At the r2SCAN meta-GGA level, NiAgBi4 (space group P4/mmm) shows a volume per atom of 27 Å³/atom.

Measurements on unstrained HfB2 (P6/mmm) find a volume of 9.90 Å³/atom (diffraction). At the HSE06 hybrid DFT level, AlB2-type hafnium diboride (uniaxially strained by -3% along [11-20]) shows a volume per atom of 10 Å³/atom.

At the HSE06 hybrid DFT level, Ga₄ZnP₄S (space group R3m) (remark: without LO-TO splitting) shows a highest Γ-point phonon frequency of 387 1/cm.

At the r2SCAN meta-GGA level, SnCu₄SiS₆ (space group Cm) (-3.6% biaxial (001) strain at constant perpendicular cell length) (remark: without LO-TO splitting) shows a highest Γ-point phonon frequency of 566 1/cm.

According to optB86b-vdW, RhAgCu4 (space group F-43m) has an electronic density of states near the Fermi level (within about 0.2 eV) of 0.430 states/eV per atom.

According to HSE06 hybrid DFT, MgRuPdIn (space group F-43m) (-2.4% biaxial strain in the (111) plane) has a calculated band gap of 0.0 eV.

At the r²SCAN+rVV10 level, Au3Ag3Sn2 (space group P-6m2) shows an electronic density of states near the Fermi level (within about 0.2 eV) of 0.251 states/eV per atom.

At the GGA-PBEsol level, ordered Cs₀.₇₅Rb₁.₂₅Te (space group Pm) shows a min. optical phonon freq. at Γ (imag. as negative) of 16.50 1/cm.

At the revTPSS level, TaPtS3Se (space group P3m1) shows an electronic density of states near the Fermi level (within about 0.2 eV) of 0.673 states/eV per atom.

According to DFT-LDA, In₃BSbAs₃ (space group Amm2) (remark: without LO-TO splitting) has a highest Γ-point phonon frequency of 521 1/cm.

According to r2SCAN meta-GGA, AgAl3As2Te2 (space group P-4m2) (+0.8% biaxial strain in the (100) plane) has a min. optical phonon freq. at Γ (imag. as negative) of 33.95 1/cm.

At the PET-MAD-S 1.6+D3(BJ) (machine-learned potential) level, ordered RbCl₀.₂₅Br₀.₇₅ (space group Pm-3m) (uniaxially strained by +1.2% along [110]) (remark: without LO-TO splitting) shows a highest Γ-point phonon frequency of 107 1/cm.